At the LDA+U level, FeOPdTe (space group P4/nmm) (at 4.5 GPa) shows an electronic DOS in a window of about ±0.2 eV centered on the Fermi energy of 0.466 states/eV per atom, a spin polarisation in the vicinity of the Fermi level of -2.51 % and a largest local spin magnetic moment μ_spin of 3.693 Bohr magnetons.

At the HSE06 hybrid DFT level, Cu3Sn (space group P63/mmc) (-1.5% isotropic strain within the (11-20) plane) (remark: without LO-TO splitting) shows a maximum zone-center phonon frequency (no LO-TO splitting) of 215 cm-1.

At the DFT (PBEsol) level, AlLaMgY (space group F-43m) shows a bulk resistivity at room temperature of 66.1 micro-ohm cm.

According to mBEEF, Cu2Ir2Pd (space group R-3m) has a calculated energy band gap of 0.00 eV.

According to DFT (PBEsol), aluminum vanadate (AlVO4) (space group C2/m) (remark: doubtful) has an electron effective mass of 3.44 m_e.

At the revTPSS level, La2P4ScZr (space group P2/m) (remark: doubtful: it includes the strain energy of another functional's geometry) shows a heat of formation of -1.54 eV/atom.

At the DFT (PBEsol) level, TaNbPt2Au8 (space group C2/m) shows an electronic DOS in a window of about ±0.4 eV centered on the Fermi energy of 0.694 states/eV per atom.

At the DFT (PBEsol) level, Ag3Li2NaSb2 (space group P3m1) (remark: doubtful: the cell and its end members may not have kept one structure) shows a mixing energy relative to Na2LiSb and Ag2LiSb in the P63/mmc structure of -2.110 meV per atom.

Experiment gives CuInS2 (I-42d) an electron mass of 0.16 m_e. At the r2SCAN meta-GGA level, CuAu-type copper indium sulfide shows an electron effective mass of 0.08 m_e.

According to rev-vdW-DF2, Ta4AlGa (space group I422) has an electronic DOS in a window of about ±0.2 eV centered on the Fermi energy of 0.550 states/eV per atom.

At the DFT (PBEsol) level, AgCuAl2S4 (space group I-42m) shows an electron effective mass of 0.21 m_e.

At the rVV10 level, AsHf2Nb (space group P4/mmm) shows an average volume per atom of 19.6 Å³ per atom.

According to HSE06 hybrid DFT, Hf2K3Te6Zr (space group Cm) has a calculated energy band gap of 0.00 eV.

According to PET-MAD-S 1.6 (machine-learned potential), Al3Bi2GaP2 (space group C2) has an average volume per atom of 25.6 Å³ per atom.

At the HSE06 hybrid DFT level, CoFeNi2 (space group P4/mmm) shows a heat of formation of -0.24 eV/atom.

According to r2SCAN meta-GGA, LaEu3Po4 (space group Pm-3m) has an average volume per atom of 37.4 Å³ per atom.

According to rVV10, Sn2ScSbS5 (space group R3m) has a C44 of 12.32 GPa and a Poisson's ratio from the Hill-averaged bulk and shear moduli of 0.303.

According to bond-order (force field), WZ gallium arsenide (applied [0001]–[11-20] shear of +2.25%) has a lowest optical phonon frequency at Γ (imaginary shown as negative) of 93.26 cm-1.

At the DFT (PBEsol) level, AuTiZr2 (space group P4/mmm) (+1.6% isotropic strain within the (100) plane) (remark: without LO-TO splitting) shows a maximum zone-center phonon frequency (no LO-TO splitting) of 233 cm-1.

According to PET-MAD-S 1.6+D3(BJ) (machine-learned potential), RbK4AuP2 (space group R-3m) has a heat of formation of -0.53 eV/atom.

At the MACE-MPA-0 (machine-learned potential) level, Li5PTe (space group P4/mmm) shows an average volume per atom of 17.3 Å³ per atom.

At the HSE03 level, Ba3Ca (space group Fm-3m) shows an average volume per atom of 60.1 Å³ per atom.

According to GFN1-xTB (tight binding), Al5As5GaP (space group P3m1) has an arithmetic mean of the Voigt and Reuss shear moduli of 30.05 GPa, a Hill-averaged Young's modulus of 78.30 GPa, a C11 of 110.2 GPa, a C12 of 51.13 GPa, a C13 of 34.92 GPa and a C33 of 133.0 GPa.

At the MACE-MPA-0 (machine-learned potential) level, ZrTiPbO2 (space group Cmcm) shows an arithmetic mean of the Voigt and Reuss shear moduli of 14.72 GPa, a Hill-averaged Young's modulus of 41.83 GPa, a highest Gamma-point phonon wavenumber of the calculated cell of 480.5 cm-1, a mixing energy relative to Zr2PbO2 and Ti2PbO2 in the I4/mmm structure of 15.29 meV per atom, a Poisson's ratio from the Hill-averaged bulk and shear moduli of 0.421 and a longitudinal acoustic velocity (polycrystalline average) of 3.639 km/s.

According to HSE06 hybrid DFT, AgAl2CuTe4 (space group I-4) (+3% isotropic strain within the (100) plane) has a calculated energy band gap of 1.84 eV.

At the DFT (PBEsol) level, CoCu4Ni (space group P4/mmm) shows a heat of formation of 0.07 eV/atom.

According to DFT-LDA, AgAuInPd (space group Pmmm) (remark: doubtful: it includes the strain energy of another functional's geometry) has a heat of formation of -0.27 eV/atom.

According to PET-MAD-S 1.6 (machine-learned potential), Ge4Se2SnTe3 (space group Cm) has a lowest optical phonon frequency at Γ (imaginary shown as negative) of 41.49 cm-1.

At the rVV10 level, NbS8Ta3 (space group R-3m) (same cell size and shape as Ta3NbSe8) shows a lowest optical phonon frequency at Γ (imaginary shown as negative) of 65.46 cm-1.

According to SOGGA11, Al4MoPt2Rh (space group P4mm) has an electronic DOS in a window of about ±0.2 eV centered on the Fermi energy of 0.595 states/eV per atom.

According to DFT (PBEsol), AlLaPtSi2 (space group I4mm) has an average volume per atom of 18.7 Å³ per atom.

According to HSE06 hybrid DFT, AlH6Ni (space group R-3) has an electronic DOS in a window of about ±0.2 eV centered on the Fermi energy of 0.128 states/eV per atom.